DFT results

When a 2D slab of SrBi₂Te₄ is calculated with GGA-PBE (remark: doubtful: it includes the strain energy of another functional's geometry), the formation energy is -0.62 eV per atom.
When ordered AlIn₀.₅Ga₀.₅O₃ (R3, rhombohedral) (under biaxial strain of -2% in the (0001) plane) is calculated with GGA-PBE, the electron effective mass is 0.31 electron masses.
When ordered Sn₀.₇₅Si₀.₂₅O₂ (Cmmm, orthorhombic) is calculated with rigid-ion Morse (force field), the volume is 11.0 Å³ per atom.
We ran PET-OMat-S (machine-learned potential) on Li₂MnFeO₄ (I4̄m2, tetragonal) (under uniaxial strain of +2% in the [110] direction) and found that its volume is 9.3 Å³ per atom.
When CdSnN2 (P-4m2) is calculated with GGA-PBE (remark: doubtful), the shear modulus (Hill average) is 46.68 GPa, the Young's modulus (Hill average) is 123.6 GPa, the elastic constant C11 is 203.4 GPa, the elastic constant C12 is 48.61 GPa, the elastic constant C13 is 95.39 GPa and the elastic constant C33 is 166.0 GPa.
When TlCuO (Cmme, orthorhombic) is calculated with GGA-PBEsol (remark: doubtful), the lattice constant b is 8.536 Å and the lattice constant c is 3.883 Å.
We ran GGA-PBEsol on ordered PtGe₀.₂₅Si₀.₇₅ (Pm, monoclinic) (under uniaxial strain of -1% in the [010] direction) and found that its density of states within about 0.2 eV of the Fermi level is 0.233 states/eV per atom, its energy relative to the unstrained cell is 0.568 meV/atom and its uniaxial stress, positive in tension is -1.285 GPa.
We ran r²SCAN on TaNbO5 (Cmmm) and found that its volume is 18.8 Å³ per atom.
We ran r2SCAN+rVV10 on ScHO2 (Cmc21) and found that its theoretical smallest direct gap is 4.963 eV.
We ran GW (G₀W₀@PBEsol) on CsCu3O2 (P-3m1) and found that its theoretical band gap is 2.45 eV.
When ordered CdS₀.₈Se₀.₂ (Imm2, orthorhombic) (+2.4% [001] uniaxial strain, lateral dimensions fixed) is calculated with GGA-PBEsol, the hole mass (harmonic mean over directions) is 0.255 m_e, the energy relative to the unstrained cell is 2.664 meV/atom and the uniaxial stress, positive in tension is 1.686 GPa.
When SiO₂ (I4₁/amd, tetragonal) is calculated with LDA, the volume is 8.5 Å³ per atom. Experimentally, SiO2 (P3221) has a volume of 12.56 Å³/atom (diffraction).